[PBEsol] O6SnSr2Ti (Fm-3m, #225): lattice constant a = 7.952 Å, density = 5.784 g/cm³, mean distance to the nearest neighbour = 2.122 Å
[PBE] ReO3-type O3W, (001)-plane biaxial strain: +2%, cell clamped out of plane: energy relative to the unstrained cell = 20.20 meV/atom, mean in-plane stress, positive in tension = 11.65 GPa
[HSE06@PBE] CaPdF6 (R-3), -3% biaxial strain in the (0001) plane, other dimensions held: theoretical band gap = 4.5 eV
[r²SCAN] FeMnO6P2, 2D form: density of states within about 0.2 eV of the Fermi level = 0.482 states/eV per atom, spin polarisation near the Fermi level = -100 %, largest spin moment on one atom = 4.498 μB
[PBEsol] Al3CoCu (I4mm, #107): volume = 13 Å³/atom
[PBE+U] MnCr4O7 (Cc): largest spin moment on one atom = 4.520 μB
[modified Tersoff (force field)] hexagonal diamond Si (P63/mmc), -1.5% biaxial strain in the (0001) plane: energy relative to the unstrained cell = 6.545 meV/atom, mean in-plane stress, positive in tension = -3.566 GPa
[PBEsol] ordered NaBr0.75Cl0.25 (Pm-3m, #221), biaxial ε_∥ = +2%, (001) plane: hole mass (harmonic mean over directions) = 1.036 m_e, energy relative to the unstrained cell = 2.172 meV/atom, mean in-plane stress, positive in tension = 0.947 GPa
[SCAN] Ge2NbW (Pmmm, #47), at p = 3 GPa: density of states within about 0.2 eV of the Fermi level = 0.529 states/eV per atom, mean Fermi velocity = 6.770 10⁵ m/s
[PBE] Ir3O8Ta (Cmmm, #65), uniaxial [001] strain of -2.25% (remark: doubtful: the average over energy may be far from the value at the Fermi level itself, and can even change the other way): density of states within about 0.4 eV of the Fermi level = 0.350 states/eV per atom
[PBEsol] K2NiF4-type Ca2GeO4, at p = 5 GPa: volume = 11 Å³/atom [measured: Ca2GeO4 (Pnma) at ambient pressure: volume = 14.46 Å³/atom (295 K, diffraction)]
[LDA] ordered Ge0.2Si0.8C (I-4m2, #119), biaxial ε_∥ = +1.6%, (001) plane: electron effective mass = 0.34 m_e